DFT results

[PBEsol+D3(BJ)] BaSrAl4S4Se4 [C222, orthorhombic]: energy of mixing ΔE_mix (reference states: BaAl2S2Se2 and SrAl2S2Se2, both in space group Cccm) = 3.085 meV/atom
[mTASK] BaSrCdB2O6 [Cm]: calculated energy band gap = 5.31 eV
[r²SCAN] Pt2AgB [P-3m1]: elastic Debye temperature θD = 213.4 K
[DD-RSH-CAM+SOC] LaAgOSe [P4/nmm, tetragonal], +2% uniaxial strain along [001], other dimensions held: calculated energy band gap = 2.42 eV
[r²SCAN] BaZrIr [P4/nmm, tetragonal] (remark: doubtful): intraband plasma frequency ωp (E ∥ c) = 2.441 eV
[PBEsol] InGaAl2Sb4 [P-42m, tetragonal]: calculated Eg (direct) = 0.453 eV
[HSE06] Ga2Al3As5 [Cm, monoclinic], at 4 GPa: calculated energy band gap = 1.98 eV
[HSE06] PtNiSi4 [R-3m, rhombohedral] (remark: doubtful: it includes the strain energy of another functional's geometry): ΔEf = -0.39 eV/atom
[PET-MAD-S 1.6 (machine-learned potential)] GaAl2P3 [P3m1, trigonal], at 1 GPa: cell volume per atom = 20.2 A^3/atom
[PBEsol] ZnCdSe2 [P4/mmm]: softest optical mode frequency at q = 0 (negative if unstable) = -41.74 cm⁻¹
[WC] HfZn3Ga3 [R-3m, rhombohedral], on the lattice of VZn3Ga3: calculated energy band gap = 0.00 eV
[r²SCAN] CsRbAgSb [Ama2, orthorhombic], +3% biaxial strain in the (001) plane, other dimensions held: softest optical mode frequency at q = 0 (negative if unstable) = 29.25 cm⁻¹, mean high-frequency relative permittivity = 5.932, n∞ (orientational average) = 2.436
[r²SCAN+SOC] Ag2Cu2TiTe4 [I-42m, tetragonal]: cell volume per atom = 26.6 A^3/atom
[HSE06] Li3Te [Pm-3m, cubic]: cell volume per atom = 18.0 A^3/atom
[PBEsol] Mg4GeSe5 [I4/m, tetragonal], +0.5% biaxial strain in the (001) plane: static k value = 52.0
[PET-MAD-S 1.6 (machine-learned potential)] La2RhZnC [P4/mmm, tetragonal] (remark: without LO-TO splitting): highest phonon wavenumber at q = 0 (without LO–TO splitting) = 733 cm⁻¹
[PET-OMAD-S (machine-learned potential)] Al3GaP2As2 [Amm2, orthorhombic], -0.8% uniaxial strain along [100]: cell volume per atom = 21.5 A^3/atom
[HSE06] CsKAu2F8 [Imm2, orthorhombic]: softest optical mode frequency at q = 0 (negative if unstable) = -44.01 cm⁻¹
[PBEsol+DMFT] γ-CuTi-type TiAg, +2.4% uniaxial strain along [110]: calculated energy band gap = 0.00 eV
[PBEsol] Zr2CuPdAl2 [C2/m]: ΔEf = -0.58 eV/atom
[r²SCAN] CuInAl2Ga2O8 [Imm2, orthorhombic]: cell volume per atom = 10.4 A^3/atom
[r²SCAN] Zn2STe [P3m1], -1.5% uniaxial strain along [0001]: lattice parameter a = 4.082 Å, c = 6.586 Å, mass per unit volume = 5.075 g/cm^3, average nearest-neighbor distance = 2.409 Å, minimum distance from S to its nearest neighbors = 2.315 Å, maximum first-shell S–neighbour separation r_max = 2.438 Å
[SevenNet-l3i5 (machine-learned potential)] BaMgAl3 [I-4m2, tetragonal], +2% uniaxial strain along [100] (remark: without LO-TO splitting): highest phonon wavenumber at q = 0 (without LO–TO splitting) = 272 cm⁻¹
[HSE06+D3] 3R-ZrCl2 [R3m, rhombohedral]: lattice parameter a = 3.372 Å, c = 19.79 Å, mass per unit volume = 4.146 g/cm^3, average nearest-neighbor distance = 2.585 Å, avg. distance from Zr to its 6 NNs = 2.585 Å; vs experiment: a = 3.382, c = 19.38 Å (diffraction)